First-principles data

ZrCo2P12 [C2/c] / DFT (PBE) / mean atomic volume: 15.5 A^3/atom
AsNb [I4_1md], uniaxial strain ε = +2.4% along [001] / TPSS / strain-induced change in total energy: 4.704 meV/atom / uniaxial stress σ (positive in tension): 3.552 GPa
1T-HfSe2 [P-3m1], sheared by +1.5% between the [11-20] and [0001] axes / PBE+D3(BJ) / strain-induced change in total energy: 0.243 meV/atom / shearing stress: 0.219 GPa
CsLiH4SO5 [Cm] / PET-OMat-S+D3(BJ) (machine-learned potential) / mean atomic volume: 12.5 A^3/atom [expt.: volume = 12.84 Å³/atom (diffraction)]
HgS [P3_121] / SevenNet-l3i5 (machine-learned potential) / heat of formation: 0.03 eV atom⁻¹ [expt.: formation enthalpy = -58.2 kJ/mol (α (cinnabar), 298 K)]
orthorhombic CaO3Ti [Pnma], uniaxial strain ε = +1% along [001] / DFT (PBEsol) / a: 5.413 Å / cell parameter along the b axis: 7.568 Å / lattice constant c: 5.384 Å / crystal density: 4.094 g/cm³ / mean nearest-neighbor separation: 2.026 Å / distance from calcium to the closest atom in its first coordination shell: 2.330 Å [expt.: CaO3Ti (orthorhombic perovskite, Pnma): a = 5.428, c = 5.366 Å (powder, 200 K, Pnma setting, synchrotron X-ray PDF refinement, on the paper's own axes); unstrained CaO3Ti (orthorhombic phase II, Pnma): density = 4.1 g/cm³ (298 K)]
cubic perovskite MoO3Pb, at 6 gigapascals / DFT (PBE) / density of electronic states g(E) within roughly 0.2 eV on either side of the Fermi level: 0.409 states/eV per atom
Ni6As2P [P-6], +0.75% biaxial strain in the (0001) plane / DFT (PBEsol) / strain-induced change in total energy: 0.869 meV/atom / mean in-plane normal stress in the tension-positive convention: 1.566 GPa
B2Co3Hf2Pt3 [P4mm], at the lattice parameters of Hf2Rh3Pt3B2 / DFT (r2SCAN) / largest atomic spin magnetic moment: 1.458 μB
HfLaO6RbZr [Cm], sheared by +1.5% between the [010] and [001] axes / DFT (PBE) / mean nearest-neighbor separation: 2.199 Å / distance from hafnium to the closest atom in its first coordination shell: 2.061 Å / distance from Hf to its farthest first-shell neighbor: 2.135 Å
FePO4 [Cmcm] / DFT (r2SCAN) / mean atomic volume: 10.8 A^3/atom [expt.: FePO4 (P3121): volume = 13.62 Å³/atom (173 K, diffraction)]
cubic perovskite BaGeO3 [Pm-3m], C2/m symmetry prior to optimization / WC / energy difference ΔE with respect to the Pm-3m phase: 0.18 meV/atom
AlCuNi [I4mm], +1% equibiaxial strain in (100) / RPBE / density of electronic states g(E) within roughly 0.2 eV on either side of the Fermi level: 0.449 states/eV per atom / average electron speed at the Fermi level: 6.385 10⁵ m/s
brannerite-type O6V2Zn, uniaxial strain ε = -1.2% along [010] / DFT (r2SCAN) / hole effective mass (harmonic mean over directions): 1.280 m_0
Mo2N3W [P-6m2], +2% equibiaxial strain in (11-20) / rSCAN / density of electronic states g(E) within roughly 0.4 eV on either side of the Fermi level: 0.483 states/eV per atom
MgO3Sn2 [P3m1] / CHGNet 0.3.0 (machine-learned potential) / mean atomic volume: 17.5 A^3/atom